alpha-GeTe, Te-site Sb (Sb(Te)), 1 in 16 by DFT (LDA) (remark: doubtful) => calculated widest gap near the Fermi level 0.624 eV, calculated gap between filled and empty levels 0.000 eV [lab value: undoped GeTe (R3m): optical gap 0.5 eV]
GaAlNAs [P3m1], (11-20) surface, 10.6 Å film by DFT (LDA) (remark: doubtful: it includes the strain energy of another functional's geometry) => surface energy 0.04 J/m²
delta-HfN by DFT (LDA) (remark: doubtful: it includes the strain energy of another functional's geometry) => formation energy -2.23 eV per atom [lab value: formation enthalpy -369.3 kJ/mol (298 K)]
α-TiO, (010) face, 6.2 Å film by DFT (PBEsol) => surface energy 1.36 J/m²
Ta2O5 [Cmmm] by RPBE => volume 14.3 Å³ per atom [lab value: Ta2O5 (Pmmm): volume 12.73 Å³/atom (diffraction)]
aluminum telluride (AlTe), nanosheet by DFT (PBEsol) => electron affinity 3.34 eV
stolzite (PbWO4), (001) face, 8.9 Å film by MS2 => calculated band gap 3.02 eV [lab value: bulk PbWO4 (I41/a): band gap 4.7 eV (thermoluminescence and photocurrent)]
TiGe2O6 [C2], (001) face, 17.6 Å film by optB88-vdW => ionization potential 8.42 eV
Cu3Al [P4/mmm], neutral Cu-on-Al antisite, 32-atom cell by PBE+D3(BJ) => density of states within about 0.4 eV of the Fermi level 0.293 states/eV per atom
ZnSiN2 [P3m1] by PBEsol+D3(BJ) => mean electron effective mass 0.23 electron masses
NbTi3O8 [P2/m], neutral O vacancy (site 3 of 4), 24-atom cell by DFT (PBE) => mean outward shift of the defect site's first shell of neighbours 0.219 Å, largest shift of a host atom 0.255 Å
MoPI [P63mc] by DFT (LDA) (remark: doubtful: it includes the strain energy of another functional's geometry) => formation energy -0.22 eV per atom
Ta2NbGe3Si3 [C2] by MACE-MPA-0 (machine-learned potential) => bulk modulus 211 GPa
ordered W0.5Mo0.5 [Cmmm], (010) face, 8.9 Å film by RPBE => work function 4.55 eV
Zr2CAl MAX phase [P63/mmc], (10-10) face, 5.7 Å film by DFT (PBE) => work function 3.54 eV
intermetallic AuCuSn2 [Pnnm], (010) face, 3.6 Å film by DFT (LDA) => density of states within about 0.2 eV of the Fermi level 0.520 states/eV per atom
WMoC [R3m], (11-20) surface, 4.5 Å film by optB88-vdW => density of states within about 0.2 eV of the Fermi level 0.999 states/eV per atom
Ti3CN2 [Immm], (001) face, 18.2 Å film by DFT (PBE) => mean distance to the nearest neighbour 2.096 Å, distance between the film's outermost nuclei 16.54 Å, shortest distance between two atoms 2.019 Å
intermetallic Ni3Ga4 [C2/m] by SevenNet-0 (machine-learned potential) => shear modulus (Hill average) 28.24 GPa, Young's modulus (Hill average) 77.38 GPa
Li4MgHg2Ge [R3m], (11-20) surface, 6.8 Å film by vdW-DF (remark: doubtful) => density of states within about 0.2 eV of the Fermi level 0.370 states/eV per atom
Ga6N5P [P3m1], neutral Ga vacancy (V(Ga)) (site 6 of 6), 36-atom cell, from the pure elements by PET-OMat-S (machine-learned potential) => formation energy 4.69 eV
BaSrHfTiO6 [Pmmm] by DFT (PBE) => mean distance from Ti to its 6 nearest neighbours 2.003 Å
RbMg4LuSb4 [P2/m] by DFT (PBEsol) => lattice constant a 7.583 Å, lattice constant b 4.651 Å, lattice constant c 8.160 Å, density 4.874 g/cm³, mean distance to the nearest neighbour 2.902 Å, mean distance from Lu to its 6 nearest neighbours 3.173 Å
niobium vanadium carbide (NbV2C3) [Immm] by DFT (PBEsol) => volume 9.5 Å³ per atom
lanthanum yttrium selenide (LaY2Se3) [Immm] by PET-OMAD-S (machine-learned potential) => shear modulus (Hill average) 24.82 GPa, Young's modulus (Hill average) 67.05 GPa, highest zone-centre vibration of the computed cell 212.2 cm⁻¹, energy of mixing from LaSe and YSe in the Fm-3m structure 13.20 meV/atom, Poisson's ratio (Hill average) 0.350, longitudinal speed of sound in a polycrystal 4.142 km/s
thortveitite (Sc2Si2O7) [C2/m], (110) surface, 5.1 Å film by DFT (PBEsol) => electron affinity 3.25 eV
R-Nb2O5 [C2/m], (100) face, 12.9 Å film by DFT (LDA) => ionization potential 6.12 eV [lab value: Nb2O5 (phase not stated): ionisation energy 7.79 eV]
FeSi-type RuSi [P213], (001) face, 7.1 Å film by SevenNet-l3i5 (machine-learned potential) => surface energy 1.80 J/m²
titanium manganese silicide (TiMnSi2) [Pmn21], (100) face, 7.5 Å film by DFT (PBEsol) => net magnetic moment 0.23 μB per atom
SnGe4Se2Te3 [Cm], P substituting for Se (site 2 of 2), 1 in 6 by DFT (PBEsol) (remark: doubtful) => substitution energy 0.72 eV
GeSi2 [Pm] by DFT (r2SCAN) => calculated widest gap near the Fermi level 0.751 eV, calculated gap between filled and empty levels 0.751 eV
scandium gallium nitride (Sc2GaN3) [Cmc21], Sc-site Mg (Mg(Sc)), 1 in 12 by DFT (PBEsol) => substitution energy 3.23 eV